Simulation summary

At the DFT-PBE level, monoclinic MnSe<sub>2</sub>O<sub>6</sub> (space group #14) shows a formation energy from the elements of -1.09 eV/atom.
At the DFT (LDA) level, rhombohedral YInO<sub>3</sub> (space group #155) shows an electron effective mass m* of 0.32 m0.
According to DFT-r2SCAN, face-centered cubic Pd (under 3 GPa) has an a of 3.891 Å, a ρ of 11.99 g cm⁻³, an avg. NN distance r<sub>NN</sub> of 2.752 Å, a distance from palladium to the closest atom in its first coordination shell of 2.752 Å, a largest Pd–ligand distance in the first coordination shell of 2.752 Å and a relative volume variation of -1.535 %. Experimentally, Pd (Fm-3m) at ambient pressure has a density of 12.02 g/cm³ (wrought metal). Experimentally, Pd (cubic, Fm-3m) at ambient pressure has a = 3.89 Å.
According to DFT-r2SCAN, ScInN2 (space group Cm) has a calculated minimum direct energy gap of 1.879 eV.
At the RPBE level, HfNiGe (space group P4/nmm) shows a near-Fermi-level density of states (DOS, window half-width ≈ 0.2 eV) of 0.449 states/eV per atom.
At the DFT (LDA) level, hexagonal BaAu<sub>5</sub> (space group #191) shows a calculated band gap of 0.00 eV. When it is measured, the band gap is 0 eV (a metal, no gap).
According to DFT-PBE, Fe3CoNi2 (space group C2/m) has a magnetic moment per atom of 1.76 Bohr magnetons per atom.
According to DFT-PBEsol, monoclinic GaAl<sub>2</sub>PAs<sub>2</sub> (space group #8) has a calculated minimum direct energy gap of 1.491 eV.
According to DFT-r2SCAN, monoclinic Ni<sub>2</sub>Cu<sub>3</sub>Al<sub>3</sub> (space group #12) (biaxial ε<sub>∥</sub> = +1.5%, (010) plane) has a near-Fermi-level density of states (DOS, window half-width ≈ 0.2 eV) of 0.323 states/eV per atom.
According to WC, tetragonal P<sub>4</sub>As (space group #139) has a near-Fermi-level density of states (DOS, window half-width ≈ 0.2 eV) of 0.375 states/eV per atom.
At the DFT-PBE level, monoclinic ordered Hg<sub>0.375</sub>Zn<sub>0.625</sub>Se (space group #6) (biaxial ε<sub>∥</sub> = +2%, (001) plane) shows an a of 7.412 Å, a b-axis length of 4.265 Å, a cell parameter along the c axis of 13.80 Å, a ρ of 6.035 g cm⁻³, an avg. NN distance r<sub>NN</sub> of 2.537 Å and a distance from selenium to the closest atom in its first coordination shell of 2.472 Å.
At the DFT-PBE level, monoclinic BaS<sub>2</sub> (space group #15) shows a Voigt–Reuss–Hill shear modulus of 14.27 GPa, an E<sub>VRH</sub> of 37.81 GPa, a Poisson's ratio (Hill) of 0.325, a longitudinal sound speed in the polycrystalline material of 3.861 km s⁻¹, a transverse acoustic velocity v<sub>T</sub> in polycrystalline form of 1.966 km s⁻¹ and an elastic-constant Debye temperature T<sub>D</sub> of 210.6 K.
At the DFT-r2SCAN level, SnGe4STe4 (space group R3m) shows a calculated minimum direct energy gap of 0.859 eV.
At the PBE+D3(BJ) level, Al2SeTe2 (space group R-3m) shows a ρ of 5.235 g cm⁻³, an avg. NN distance r<sub>NN</sub> of 2.692 Å, an a of 3.849 Å, a cell parameter along the c axis of 28.79 Å and an average Al-site bond length (6 nearest neighbors) of 2.729 Å.
According to DFT-PBE, a sheet of Bi<sub>2</sub>Te<sub>3</sub> has an avg. NN distance r<sub>NN</sub> of 3.123 Å, a z<sub>max</sub> − z<sub>min</sub> of the atomic positions of 7.566 Å, an a of 4.431 Å and an average Bi-site bond length (6 nearest neighbors) of 3.185 Å.
At the SCAN level, anti-CdI2-type Ti<sub>2</sub>O shows a near-Fermi-level density of states (DOS, window half-width ≈ 0.2 eV) of 0.340 states/eV per atom.
At the DFT (LDA) level, anatase-type SnO<sub>2</sub> (uniaxial strain ε = +1% along [001]) shows a cell volume per atom of 13.5 Å3/atom. Experiment gives unstrained SnO2 (P42/mnm) a volume of 11.92 Å³/atom (diffraction).
At the MACE-MPA-0 (machine-learned potential) level, orthorhombic KAlTi<sub>2</sub>O<sub>6</sub> (space group #38) shows a bulk modulus of 76 GPa.
At the DFT-r2SCAN level, orthorhombic In<sub>2</sub>GaN<sub>3</sub> (space group #44) (remark: without LO-TO splitting) shows an ω<sub>max</sub>(Γ) of 629 cm⁻¹.
At the DFT-r2SCAN level, rhombohedral CoNi<sub>3</sub> (space group #166) (remark: doubtful: it includes the strain energy of another functional's geometry) shows a formation energy from the elements of 0.00 eV/atom.
At the DFT-PBE level, rhombohedral ZrTa<sub>6</sub>C<sub>7</sub> (space group #166) (under 16 GPa) shows a near-Fermi-level density of states (DOS, window half-width ≈ 0.4 eV) of 0.278 states/eV per atom.
At the revPBE level, tetragonal TiTaMo<sub>2</sub> (space group #123) shows a near-Fermi-level density of states (DOS, window half-width ≈ 0.2 eV) of 1.321 states/eV per atom and an average electron speed at the Fermi level of 4.296 10⁵ m/s.
According to DFT-PBE, ZrO2 (space group Pbcn) (on the lattice of TiO2) has an electron effective mass m* of 1.57 m0.
According to DFT-PBE, tetragonal Ru<sub>2</sub>Co<sub>2</sub>PtAl<sub>5</sub> (space group #99) (uniaxial strain ε = +1.2% along [001]) has a magnetic moment per atom of 0.03 Bohr magnetons per atom.
According to MACE-MPA-0 (machine-learned potential), hexagonal Ta<sub>2</sub>RuN<sub>3</sub> (space group #174) has a lowest zone-centre optic mode frequency (negative when imaginary) of -74.16 cm⁻¹.
According to DFT-r2SCAN, ZrMoN2 (space group P-3m1) (P-3m1 order with 8% unlike pairs) has a formation energy from the elements of -0.96 eV/atom.
At the DFT-PBE level, tetragonal ScRe<sub>5</sub>Sn<sub>2</sub>C<sub>2</sub> (space group #139) shows a ρ of 13.83 g cm⁻³, an avg. NN distance r<sub>NN</sub> of 2.264 Å, an a of 5.868 Å, a cell parameter along the c axis of 8.629 Å and an average Re-site bond length (2 nearest neighbors) of 2.077 Å.
According to PET-OMAD-S (machine-learned potential), CoAl7 (space group P2/m) (-1.5% biaxial strain in the (001) plane) has a cell volume per atom of 14.6 Å3/atom.
At the DFT-PBEsol level, CuPt-ordered GaP<sub>0.5</sub>As<sub>0.5</sub> shows a C<sub>33</sub> of 159.2 GPa, a C<sub>44</sub> of 42.46 GPa, a Poisson's ratio (Hill) of 0.241, a Vickers hardness predicted by an empirical model of 7.264 GPa, a longitudinal sound speed in the polycrystalline material of 5.437 km s⁻¹ and a transverse acoustic velocity v<sub>T</sub> in polycrystalline form of 3.175 km s⁻¹.
According to DFT-PBE, GeZrO3 (space group Amm2) has an electron effective mass m* of 0.60 m0.
According to PET-OMAD-S (machine-learned potential), SnGeTe2 (space group P4/mmm) has a cell volume per atom of 28.3 Å3/atom.
According to DFT-PBEsol, hexagonal SbBa<sub>3</sub>N (space group #194) (at the lattice parameters of LiBa<sub>3</sub>N) has a calculated minimum direct energy gap of 0.668 eV.